Computed values

CaH4CdO4, neutral hydrogen monovacancy (site 1 of 2) in a sheet, 20-atom cell by GGA-PBE (remark: doubtful) => VBM depth below vacuum 4.86 eV
Sc4As3P (Pm-3m) by GGA-PBEsol => polycrystalline shear wave velocity 3.571 km s⁻¹, Debye temperature derived from elastic moduli 438.9 K
HfTaTe4 (P2/m), two-dimensional crystal, 2 layers by PBE+D3(BJ) => energy of cleavage 0.62 J/m^2
NbWMoReS8 (Pmm2) by SCAN => electronic DOS in a window of about ±0.4 eV centered on the Fermi energy 0.343 states/eV per atom
PtNiGeSi (Pmn21), (100) surface, 5.3 Å film by DFT-LDA => vacuum work function 4.80 eV
SrHf3O6 (R3m) by MACE-MPA-0 (machine-learned potential) => atomic volume 13.3 Å3/atom
Na3LiH8N4 (C2) by GGA-PBEsol => mean interatomic distance between sodium and its 10 nearest neighbouring atoms 2.593 Å, mean interatomic distance between lithium and its 10 nearest neighbouring atoms 2.308 Å
Sn3CGe2 (P3m1), neutral germanium-on-carbon antisite defect, 24-atom cell by DFT-LDA => electronic DOS in a window of about ±0.4 eV centered on the Fermi energy 0.147 states/eV per atom
RuAl2 (I4/mmm), neutral aluminum-on-ruthenium antisite defect, under -0.5% of biaxial strain in the (001) plane, 27-atom cell, Ru-rich by GGA-PBE (remark: doubtful: it includes the strain energy of another functional's geometry) => defect formation enthalpy ΔHf 3.71 eV
CsRbSnBr2I4 (Cm) by HSEsol => calculated bandgap energy 1.44 eV
Nb2SSe3 (P3m1), neutral selenium monovacancy (site 1 of 3), 24-atom cell by rev-vdW-DF2 (remark: doubtful) => electronic DOS in a window of about ±0.4 eV centered on the Fermi energy 0.576 states/eV per atom
titania-II, phosphorus atom occupying an oxygen lattice site, 1 in 16 by WC => total spin moment per cell 1 Bohr magnetons, largest on-site spin moment 0.208 Bohr magnetons
(100)-oriented Cd3SSeTe surface (Imm2), 8.9 Å film by SevenNet-l3i5 (machine-learned potential) => γ_surf 0.24 J/m^2
NaNCO (R3m), neutral Na vacancy, 52-atom cell, from the pure elements by r²SCAN+D4 (remark: doubtful: it includes the strain energy of another functional's geometry) => defect formation enthalpy ΔHf 5.20 eV
beta-manganese monoboride by GGA-PBEsol => lattice constant a 5.365 Å, b-axis lattice constant 2.962 Å, unit-cell parameter c 4.072 Å, ρ 6.749 g/cm3, mean NN distance 1.969 Å, min. internuclear distance 1.798 Å; vs expt.: a = 5.539, b = 2.962, c = 4.127 Å (single crystal, 295 K, single-crystal X-ray diffraction, on the paper's own axes), density = 6.2 g/cm³ (288 K)
(110)-oriented TiCoCu2 surface (Pmmm), 6.5 Å film by GGA-PBE (remark: doubtful) => electronic DOS in a window of about ±0.2 eV centered on the Fermi energy 0.954 states/eV per atom, largest on-site spin moment 0.863 Bohr magnetons
yttrium niobate (P2/c), neutral niobium monovacancy, 24-atom cell by HSEsol => calculated max. energy gap near EF 1.574 eV, calculated E_gap (HOMO-LUMO) 0.144 eV, total spin moment per cell 5 Bohr magnetons, largest on-site spin moment 0.820 Bohr magnetons; vs expt.: undoped YNbO4 (C2/c): optical gap = 4.3 eV (luminescence excitation spectrum)
WTiMoS6 (P3m1) by GFN1-xTB (tight binding) (remark: doubtful: it relaxed to a cell whose proportions differ from the given one's by over 8%) => electronic DOS in a window of about ±0.4 eV centered on the Fermi energy 0.378 states/eV per atom, isotropic shear modulus μ (Hill approximation) 25.51 GPa, aggregate Young's modulus Y (VRH) 66.61 GPa, elastic stiffness c11 163.9 GPa, elastic stiffness c12 46.70 GPa, elastic stiffness c13 15.33 GPa
MnP-type PdGe (Pnma), (010) surface, 7.2 Å film by r²SCAN => electronic DOS in a window of about ±0.4 eV centered on the Fermi energy 0.413 states/eV per atom
PtSSe, two-dimensional crystal by HSE06@PBE (remark: doubtful: the k-points may have missed a band edge, or a crossing of bands) => VBM depth below vacuum 6.82 eV
(11-20)-oriented GaAlP2 surface (R3m), 7.8 Å film by PBE+D3(BJ) => CBM depth below vacuum 4.23 eV
Ga2Al2Se3S (P3m1), chlorine atom occupying a sulfur lattice site (site 1 of 2), 12.5% Cl by PBE+D3(BJ) (remark: doubtful: the moment doesn't fit the electron count, so bands are partly filled on this k-mesh) => total spin moment per cell 0.778 Bohr magnetons, largest on-site spin moment 0.040 Bohr magnetons
Zn4S3Se (Cm) by GGA-PBE => atomic volume 20.9 Å3/atom
Mg2SSe (P-4m2), neutral S interstitial, 32-atom cell by GGA-PBE => largest displacement magnitude among host-lattice atoms 1.075 Å
WMoSe3Te (P3m1), neutral lithium in an interstitial position, 24-atom cell by rev-vdW-DF2 => largest displacement magnitude among host-lattice atoms 0.105 Å
Li3ZnSn (R3m), (11-20) surface, 9.1 Å film by GGA-PBEsol => γ_surf 0.86 J/m^2
(100)-oriented CoCuO4 surface (Cmmm), 9.1 Å film by GGA-PBEsol (remark: doubtful) => spin polarization near EF -35.73 %
h-magnesia (P6_3/mmc), neutral magnesium monovacancy, 32-atom cell, Mg-rich by GGA-PBE => defect formation enthalpy ΔHf 8.31 eV
HfZrAs2Br2 (P2/m) by MACE-MPA-0 (machine-learned potential) (remark: doubtful: it includes the strain energy of another functional's geometry) => ΔHf -0.84 eV/atom
In4Ga2Se5S (Cm), two-dimensional crystal, 1 layer by DFT-LDA => calculated bandgap energy 1.44 eV
(100)-oriented WMo surface (Cmmm), 9.4 Å film by PET-MAD-S 1.6 (machine-learned potential) => γ_surf 3.84 J/m^2
Pb2SeS (P4/mmm) by GGA-PBE => maximum phonon frequency at Γ (simulation cell) 96.05 1/cm, enthalpy of mixing ΔH_mix from the Fm-3m end members PbS and PbSe 12.78 meV per atom